When neutral antisite antimony on the scandium sublattice (Sb_{Sc}) in tetragonal scandium silver antimonide (ScAg2Sb) [P4/mmm, tetragonal] (supercell size: 32 atoms, reference: pure elements) is calculated with DFT-r2SCAN, the formation energy is 3.64 eV.

We ran HSE06+D3(BJ) on a neutral vacancy on the tellurium sublattice (V_{Te}) (site 3 of 3) in trigonal Hf2Se3Te3Ti [P3m1, trigonal] (36-site supercell) and found that its density of states within about 0.4 eV of the Fermi level is 0.169 states/eV per atom.

When a neutral vacancy on the silicon sublattice (V_{Si}) (9-fold site) in rhombohedral platinum nickel silicide (Pt2NiSi4) [R-3m, rhombohedral] (28-site supercell) is calculated with DFT-HSE06, the density of states within about 0.4 eV of the Fermi level is 0.283 states/eV per atom.

When a tetragonal intermetallic Au2Ag2SnBi(100) slab [I4mm, tetragonal] (thickness t = 6.2 Å) is calculated with DFT-HSE06 (remark: doubtful), the density of states within about 0.2 eV of the Fermi level is 0.197 states/eV per atom.

As measured, undoped LiNiO4P (Pnma) has an optical gap of 5.1 eV (powder, main absorption edge in diffuse reflectance). When germanium replacing phosphorus (Ge_{P}) in orthorhombic LiNiO4P [Cmcm, orthorhombic] (substituted fraction x = 1/6) is calculated with LDA+U (remark: doubtful: the moment doesn't fit the electron count, so bands are partly filled on this k-mesh), the calculated widest gap near the Fermi level is 2.972 eV and the calculated gap between filled and empty levels is 0.000 eV.

When cubic intermetallic ScAgZn2 [Fm-3m, cubic] is calculated with DFT-PBEsol, the formation energy is -0.31 eV/atom.

We ran r2SCAN+rVV10 on lanthanum replacing molybdenum (La_{Mo}) in rocksaline MgMoN2 (substituted fraction x = 1/8) and found that its largest spin moment on one atom is 0.146 μB.

When trigonal lanthanum vanadium nitride (LaVN2) [P3121, trigonal] is calculated with DFT-HSE06 (remark: doubtful: it includes the strain energy of another functional's geometry), the formation energy is -1.26 eV/atom.

When tetragonal strontium gold zinc silicide (SrAuZnSi2) [I-4m2, tetragonal] is calculated with N12 (remark: doubtful: it includes the strain energy of another functional's geometry), the formation energy is -0.41 eV/atom.

We ran DFT-HSE06 on Mg2Zn6SeSTe6 [Cm] and found that its mean distance from Mg to its 4 nearest neighbours is 2.629 Å.

We ran r2SCAN+SOC on rock-salt InTe and found that its density of states within about 0.4 eV of the Fermi level is 0.432 states/eV per atom.

We ran r2SCAN+D3(BJ) on oxygen replacing nitrogen (O_{N}) in cubic calcium gallium nitride (Ca3GaN) [Pm-3m, cubic] (substituted fraction x = 1/7) and found that its substitution energy is -4.22 eV.

When orthorhombic Mg7SeTe7Zn [Pmm2, orthorhombic] is calculated with DFT-PBEsol, the bulk modulus is 39 GPa.

When the (100) facet of tetragonal barium manganese germanide (BaMn2Ge2) [I4/mmm, tetragonal] (thickness t = 6.0 Å) is calculated with DFT-r2SCAN, the magnetic moment is 0.98 μB/atom.

We ran DFT-PBEsol on orthorhombic intermetallic Ag2Ga3Sn3 [C222, orthorhombic] and found that its volume is 20.7 Å³/atom.

When MoTe2 (P21/m) is measured, the formation enthalpy is -84 kJ/mol (powder, 298.15 K, quoted from O'Hare and Hope). When 1T'-MoTe2 is calculated with HSE06+D3(BJ), the formation energy is -0.31 eV/atom.

We ran DFT-r2SCAN on a monoclinic intermetallic Mg2Ga2Al3(010) slab [C2/m, monoclinic] (thickness t = 10.1 Å) (remark: doubtful) and found that its density of states within about 0.2 eV of the Fermi level is 0.377 states/eV per atom.

We ran DFT-HSE06 on a tetragonal intermetallic Ag8Ga(100) slab [I4/mmm, tetragonal] (thickness t = 8.5 Å) (remark: doubtful: it includes the strain energy of another functional's geometry) and found that its surface energy is 0.92 J/m2.

When C15 CeNi2 is calculated with DFT (LDA), the density of states within about 0.4 eV of the Fermi level is 2.296 states/eV per atom.

When Y5Si3 [P63/mcm] is calculated with r2SCAN+rVV10+SOC, the density of states within about 0.4 eV of the Fermi level is 0.556 states/eV per atom.

We ran DFT-HSE06 on tetragonal barium copper arsenide (BaCuAs) [I41md, tetragonal] and found that its lattice constant a is 4.469 Å, its lattice constant c is 15.11 Å, its density is 6.072 g/cm³, its mean distance to the nearest neighbour is 2.800 Å and its shortest distance between two atoms is 2.525 Å.

We ran EAM (force field) on rhombohedral intermetallic WCo [R-3m, rhombohedral] and found that its volume is 14.4 Å³/atom.

We ran optB88-vdW on a sheet of monoclinic NbPtS2Se2 [Pm, monoclinic] (1 layer thick) and found that its density of states within about 0.2 eV of the Fermi level is 0.598 states/eV per atom.

We ran DFT-r2SCAN on a β-AlH4Li(001) slab (thickness t = 10.4 Å) and found that its electron affinity is 2.02 eV.